First-principles data

HfSnSe₄ (I-4, no. 82) was studied in PBE0@PBE, where its computed energy band gap equals 2.54 eV. beta-Fe₂PO₅ (at 10 GPa) was studied in r2SCAN meta-GGA, where its computed energy band gap equals 0.00 eV. InGa₂As₂Sb (Imm2, no. 44) was studied in r²SCAN+rVV10 (remark: doubtful: so small a gap may close between the k-points), where its computed energy band gap equals 0.02 eV. Within HSEsol, Al₂ScLuO₆ (P3m1, no. 156) is found to have a computed energy band gap of 4.42 eV. Experimentally, unstrained InGaS3 (P61) has a band gap of 2.73 eV (imaging spectroscopic ellipsometry). InGaS3 (R3c) (+3% biaxial strain in the (0001) plane) was studied in GW (G0W0 from PBEsol), where its computed energy band gap equals 0.50 eV. Li₂PdP₂O₇ (Imma, no. 74) was studied in DFT (PBE), where its computed energy band gap equals 0.91 eV. In the lab, Si0.5Ge0.5 (alloy, amorphous) shows an optical gap of 1.45 eV (film, hydrogenated a-Si,Ge:H, about 50 at.% Ge, glow discharge, Tauc plot). SiGe (P6₃mc, no. 186) (-3% biaxial strain in the (11-20) plane) was studied in DFT-LDA, where its computed energy band gap equals 0.00 eV. Ca₂Mg₄SbBi₃ (P3m1, no. 156) (on the lattice of Ca2Mg4AsBi3) was studied in DFT-LDA, where its computed energy band gap equals 0.71 eV. Within TPSS, Si₄GeSn₃ (P2, no. 3) (+1.5% shear strain between [001] and [010]) is found to have a computed energy band gap of 0.00 eV. CoAg₃ (R-3m, no. 166) was studied in DFT (PBE), where its computed energy band gap equals 0.00 eV. W4SeS7 (Cm) was studied in HSE06@PBE, where its computed energy band gap equals 1.32 eV. Measurements on HfO2 (phase not stated) find a band gap of 5.8 eV. HfO2 (I41/amd) was studied in SCAN, where its computed energy band gap equals 5.11 eV. In experiments on SiO2 (P42/mnm), the optical gap is 8.75 eV (single crystal, 290 K, optical absorption threshold). Within HSEsol, rutile-type SiO₂ is found to have a computed energy band gap of 7.45 eV. Within DFT (PBE), Ni₄GeSi₃ (Pm, no. 6) (+1.6% uniaxial strain along [001], other dimensions held) is found to have a computed energy band gap of 0.00 eV. When MnGa4 (Im-3m) is measured, the band gap is 0 eV (a metal, no gap). MnGa₄ (Im-3m, no. 229) was studied in DFT (PBEsol), where its computed energy band gap equals 0.00 eV. Experiment gives Cs4PbCl6 (R-3c) an optical gap of 4.32 eV (polycrystal, optical absorption). Cs4PbCl6 (R-3c) was studied in PBE+D3(BJ), where its computed energy band gap equals 4.27 eV.